DFT results

Tl4MnSnF12 [R-3m], at 4 GPa | DFT-LDA | net magnetic moment μ: 0.2 Bohr magnetons per atom
Cs3RbOI2 [Immm], -1% biaxial strain in the (001) plane | HSE06 hybrid DFT | longest Rb bond length in the first coordination shell: 2.839 Å | (001) out-of-plane strain: 0.491 %
Ti2S [P6_3/mmc], on the lattice of Ti2Se | PET-MAD-S 1.6 (machine-learned potential) | Hill-averaged shear modulus G_H: 69.38 GPa | Hill Young's modulus E_H: 170.1 GPa | elastic tensor component C11: 180.8 GPa | elastic tensor component C12: 50.32 GPa | elastic tensor component C13: 64.34 GPa | elastic tensor component C33: 216.1 GPa
B1 yttrium monotelluride | PET-MAD-S 1.6 (machine-learned potential) | volume: 29 Å3/atom; vs experiment: volume 28.57 Å³/atom (diffraction)